Simulation summary

Calculations on K2MgCrF6 in I4/mmm with CHGNet 0.3.0 (machine-learned potential) yield a volume of 14 Å³ per atom.

Calculations on Ga3NP2 in P3m1 with PBE yield a volume of 18 Å³ per atom.

With MACE-MPA-0 (machine-learned potential), we obtain for SnCSi2O8 in Cmmm a volume of 9 Å³ per atom.

Calculations on Cu2HgBr4 in I-42m with GFN1-xTB (tight binding) yield a volume of 28 Å³ per atom.

Calculations on purple plague (AuAl2) in Fm-3m with revPBE+D3(BJ) yield a volume of 17 Å³ per atom. When AuAl2 (Fm-3m) is measured, the volume is 18.00 Å³/atom (diffraction).

Calculations on In2TeP in Imma (under 6 GPa pressure) with LDA yield a volume of 23 Å³ per atom.

Calculations on ZrTiO4 in Pmmm (+1% uniaxial strain parallel to [001]) with rigid-ion Morse (force field) yield a volume of 12 Å³ per atom.

Calculations on Cd5S3Se2 in R3m (-0.75% uniaxial strain parallel to [0001]) with Stillinger-Weber (force field) yield a volume of 26 Å³ per atom.

Calculations on Ge3Si in P3m1 (-1.5% biaxial strain in the (0001) plane) with PBE yield a volume of 22 Å³ per atom.

Calculations on A15 Nb3Ge with PET-OMat-S (machine-learned potential) yield a volume of 17 Å³ per atom. Measurements on it find a volume of 17.25 Å³/atom (diffraction).

With PBE, we obtain for Mo3Fe3Al2C2 in P-4m2 (under 2 GPa pressure) a volume of 13 Å³ per atom.

With PBE+D3(BJ), we obtain for Ga3AlP4 in Pmm2 (-3% uniaxial strain parallel to [001]) a volume of 20 Å³ per atom.

With LDA, we obtain for CuAu-ordered GaInP2 in P-4m2 (+1.6% biaxial strain in the (001) plane) a volume of 23 Å³ per atom.

Calculations on PtNi5 in Cmmm (-2% uniaxial strain parallel to [001]) with MEAM (force field) yield a volume of 12 Å³ per atom.

Calculations on Ba4Se3S5 in P1 with LDA yield a volume of 29 Å³ per atom.

Calculations on In3GaP4 in R3m (+1% uniaxial strain parallel to [0001]) with PBE yield a volume of 25 Å³ per atom.

Calculations on Cs2PbCl3I3 in R3m with PBEsol yield a volume of 39 Å³ per atom.

With EAM (force field), we obtain for Pt2NiCu9 in P4/mmm ((110) plane strained biaxially by -2%) a volume of 11 Å³ per atom.

With PBE, we obtain for In3Ga2As5 in Cm ((100) plane strained biaxially by -1%) a volume of 27 Å³ per atom.

Calculations on ZrGeSiO6 in P2 with PBEsol yield a volume of 18 Å³ per atom.

With PET-OMat-S (machine-learned potential), we obtain for Co2Ni2GeSi3 in Pm ((001) plane strained biaxially by +1.6%) a volume of 13 Å³ per atom.

Calculations on WMoSi4 in C2/m with PBE yield a volume of 14 Å³ per atom.

Calculations on Li2InPb in Fm-3m ((001) plane strained biaxially by +2%) with r2SCAN yield a volume of 21 Å³ per atom.

Calculations on GaIn2N2As in P3m1 with LDA yield a volume of 17 Å³ per atom.